cuprite cuprous oxide | r²SCAN | bulk modulus B_0: 126 GPa [experimental value: bulk modulus = 114.4 GPa (cubic cuprite-type)]